ordered Ga<sub>0.75</sub>Al<sub>0.25</sub>P<sub>0.75</sub>As<sub>0.25</sub> (Amm2), -1.2% uniaxial deformation along [100]
functional: GFN1-xTB (tight binding)
mean atomic volume: 22 Å^3/atom

zincblende zinc telluride
functional: MACE-MPA-0 (machine-learned potential)
mean atomic volume: 30 Å^3/atom
experimental value: volume = 28.22 Å³/atom (diffraction)

InGaAs2 (Cm), +1.6% uniaxial strain along [010]
functional: PET-OMat-S (machine-learned potential)
mean atomic volume: 27 Å^3/atom

Zr<sub>4</sub>NbN<sub>5</sub> (R-3m)
functional: rev-vdW-DF2
mean atomic volume: 12 Å^3/atom

NiSb2 (Pnnm), +0.8% biaxial strain in the (010) plane
functional: r2SCAN meta-GGA
mean atomic volume: 21 Å^3/atom
experimental value: unstrained NiSb2 (Pnnm): volume = 20.95 Å³/atom (diffraction)

PtSn<sub>4</sub> (Ccce), -1.5% uniaxial deformation along [001]
functional: DFT (PBEsol)
mean atomic volume: 23 Å^3/atom
experimental value: unstrained PtSn4 (Ccce): volume = 23.39 Å³/atom (diffraction)

Li<sub>2</sub>ZrWO<sub>6</sub> (R3)
functional: SevenNet-0+D3(BJ) (machine-learned potential)
mean atomic volume: 11 Å^3/atom

GaAlWO6 (P-421m)
functional: DFT (PBE)
mean atomic volume: 10 Å^3/atom

BAlAsSb (Pmm2)
functional: DFT (PBEsol)
mean atomic volume: 21 Å^3/atom

ordered Ta<sub>0.5</sub>Nb<sub>0.5</sub>N (Pmm2)
functional: PET-OMat-S (machine-learned potential)
mean atomic volume: 11 Å^3/atom

InGa2PAs2 (P3m1)
functional: DFT (PBE)
mean atomic volume: 25 Å^3/atom

Re<sub>3</sub>Si (Pm-3n)
functional: BLYP
mean atomic volume: 15 Å^3/atom

RbSr<sub>2</sub>AsI<sub>2</sub> (P-6m2)
functional: DFT (PBE)
mean atomic volume: 41 Å^3/atom

tetragonal BaO2 (I4/mmm), -1% biaxial strain in the (110) plane
functional: MACE-MPA-0 (machine-learned potential)
mean atomic volume: 17 Å^3/atom
experimental value: unstrained BaO2 (I4/mmm): volume = 16.52 Å³/atom (diffraction)

TiSi<sub>2</sub>O<sub>6</sub> (C2), biaxial ε<sub>∥</sub> = -0.8%, (001) plane
functional: PET-MAD-S 1.6 (machine-learned potential)
mean atomic volume: 14 Å^3/atom

WMoS4 (P-6m2), -1.5% biaxial strain in the (0001) plane
functional: DFT-LDA
mean atomic volume: 17 Å^3/atom

BiGa<sub>2</sub>AlN<sub>4</sub> (Pm)
functional: DFT (PBEsol)
mean atomic volume: 13 Å^3/atom

LaLuF<sub>6</sub> (P2/m)
functional: PET-MAD-S 1.6 (machine-learned potential)
mean atomic volume: 16 Å^3/atom

PtCuAsS<sub>2</sub> (Cmc2<sub>1</sub>), +1.2% uniaxial deformation along [010]
functional: r2SCAN meta-GGA
mean atomic volume: 18 Å^3/atom
experimental value: unstrained PtCuAsS2 (Cmc21): volume = 17.45 Å³/atom (diffraction)

lanthanum lutetium oxide (LaLuO<sub>3</sub>) (P3m1)
functional: RPBE
mean atomic volume: 15 Å^3/atom

PtAgCu<sub>3</sub> (R3m), biaxial ε<sub>∥</sub> = +2.4%, (11-20) plane
functional: MACE-MPA-0 (machine-learned potential)
mean atomic volume: 15 Å^3/atom

B1 indium nitride
functional: PBE+rVV10L
mean atomic volume: 13 Å^3/atom
experimental value: InN (P63mc): volume = 15.39 Å³/atom (diffraction)

ordered Ge<sub>0.5</sub>Si<sub>0.5</sub>O<sub>2</sub> (P321)
functional: DFT (PBEsol)
mean atomic volume: 17 Å^3/atom

NaMoS3 (Pm-3m, No. 221), under 6 GPa pressure
functional: MACE-MPA-0 (machine-learned potential)
mean atomic volume: 20 Å^3/atom

MgCu<sub>3</sub>O<sub>4</sub> (P3m1)
functional: DFT-LDA
mean atomic volume: 11 Å^3/atom

α-V2O5 (Pmmn)
functional: r2SCAN meta-GGA
mean atomic volume: 13 Å^3/atom
experimental value: volume = 12.80 Å³/atom (292 K, diffraction)

NaSnP (P6<sub>3</sub>mc), biaxial ε<sub>∥</sub> = +3%, (10-10) plane
functional: PET-OMAD-S (machine-learned potential)
mean atomic volume: 26 Å^3/atom

SnCdO<sub>2</sub> (Cmc2<sub>1</sub>)
functional: rev-vdW-DF2
mean atomic volume: 15 Å^3/atom

Al2O3 (C2/m), at 7.5 GPa
functional: DFT (PBEsol)
mean atomic volume: 9 Å^3/atom
experimental value: Al2O3 (C2/m) at ambient pressure: volume = 9.37 Å³/atom (diffraction)

GaBNAs (P3m1)
functional: r²SCAN+rVV10
mean atomic volume: 14 Å^3/atom

CaY<sub>2</sub>CrO<sub>6</sub> (R-3), under an applied pressure of 4 GPa
functional: PET-OMat-S (machine-learned potential)
mean atomic volume: 13 Å^3/atom

ordered CdS<sub>0.4</sub>Se<sub>0.4</sub>Te<sub>0.2</sub> (I-4m2), biaxial ε<sub>∥</sub> = +0.75%, (100) plane
functional: DFT-LDA
mean atomic volume: 27 Å^3/atom